DFT results

Compound  Space group  Case  observed  Theory  Remark  Result
monoclinic Sn6SSe5  C2/m, monoclinic  (010) surface plane, 18.9 Å thick  -  SCAN+rVV10  doubtful: it includes the strain energy of another functional's geometry  surface energy 0.38 J/m2
monoclinic ZnCd2BeTe4  Cm, monoclinic  -  -  HSE06 hybrid DFT  -  hole mass (harmonic mean over directions) 0.306 m_e
orthorhombic Ti2LaSrO6  Pmn2_1, orthorhombic  neutral La-on-Sr antisite (LaSr), 40-atom supercell, elemental reference states  -  HSE06 hybrid DFT  doubtful: it includes the strain energy of another functional's geometry  defect formation energy 0.00 eV
triclinic Ga8Se3S5  P1, triclinic  neutral vacancy on the Ga sublattice (VGa) (site 1 of 8), 32-atom supercell, elemental reference states  -  rVV10  -  defect formation energy 2.97 eV
rhombohedral β-CuCNS  -  Ge replacing Cu (GeCu), 1-in-16 replacement  -  DFT (PBEsol)  -  substitution energy 2.64 eV
Ba2In2O5  Ima2  Pb substituting for In (6-fold site), 1 in 8  Ba2In2O5 (Ima2): optical gap 2.94 eV (at an unstated temperature, by diffuse reflectance spectroscopy, on a polycrystal)  PBE0  doubtful: the moment doesn't fit the electron count, so bands are partly filled on this k-mesh  calculated widest gap near the Fermi level 0.933 eV; calculated gap between filled and empty levels 0.000 eV; net spin moment of the cell 0.750 μB; largest spin moment on one atom 0.149 μB
cubic InCuNi4  F-43m, cubic  -  -  HSEsol  not the ground state; doubtful  density of states within about 0.4 eV of the Fermi level 0.594 states/eV per atom
orthorhombic YbNi  Pnma, orthorhombic  (010) surface plane, 11.7 Å thick  -  DFT (PBEsol)  -  mean distance to the nearest neighbour 2.547 Å; distance between the film's outermost nuclei 9.797 Å; shortest distance between two atoms 2.269 Å
Ti3NiGe2Si2  Pm  Ag substituting for Ni, 1 in 4  -  r2SCAN meta-GGA  -  substitution energy 1.53 eV
hexagonal RbBrCl2  P6_3/mmc, hexagonal  neutral vacancy on the Br sublattice (VBr), 32-atom supercell, elemental reference states  -  BEEF-vdW  doubtful: it includes the strain energy of another functional's geometry  defect formation energy 1.53 eV
vacancy-ordered double perovskite potassium hexachlorotitanate  -  neutral Cu in an interstitial position (Cu(i)), 36 atoms per supercell  -  HSE06 hybrid DFT  -  calculated widest gap near the Fermi level 1.507 eV; net spin moment of the cell 1 μB
Ti3Ru  Fm-3m  W substituting for Ti (next to 4 Ru and 4 Ti), 1 in 24  -  PET-OMat-S (machine-learned potential)  -  substitution energy 0.25 eV
orthorhombic NiTa8B6  Amm2, orthorhombic  near configuration  -  r2SCAN meta-GGA  -  density of states within about 0.4 eV of the Fermi level 0.334 states/eV per atom; interaction energy of the pair (negative for attraction) -0.601 eV
orthorhombic RhIr4Y2B4  Fmmm, orthorhombic  C replacing B (CB), 25% C doping  -  r²SCAN-L  doubtful: the average over energy may be far from the value at the Fermi level itself, and can even change the other way  density of states within about 0.4 eV of the Fermi level 0.334 states/eV per atom
cubic InNb3  Pm-3n, cubic  Cr replacing Nb (CrNb), 1-in-24 replacement  -  HSE03  doubtful  net spin moment of the cell 4.653 μB
trigonal GaMn8Zr3  P3m1, trigonal  neutral vacancy on the Zr sublattice (VZr) (next to 12 Mn and 4 Zr), 36 atoms per supercell  -  DFT (PBEsol)  doubtful  mean outward shift of the defect site's first shell of neighbours -0.020 Å; largest shift of a host atom 0.290 Å